[DFT (r2SCAN)] Ti7FeN2 (Fm-3m) (remark: not the ground state): net magnetic moment μ = 0.19 Bohr magnetons per atom
[PET-OMat-S (machine-learned potential)] Hf5NbCo4 (P4/mmm): ΔEf = -0.30 eV per atom
[r²SCAN+D3(BJ)] C38H22 (P21/c), at 2 GPa: cell volume per atom = 9.0 Å3/atom [measured: C38H22 (P21/c) at ambient pressure: volume 10.64 Å³/atom (173 K, diffraction)]
[DFT (r2SCAN)] Y4Ni4Ga (C2/m): density ρ = 6.349 g/cm3, mean nearest-neighbour (NN) spacing = 2.633 angstrom, a = 9.911 angstrom, unit-cell edge length b = 4.055 angstrom, lattice constant c = 9.065 angstrom, β angle of the conventional unit cell = 108.6 deg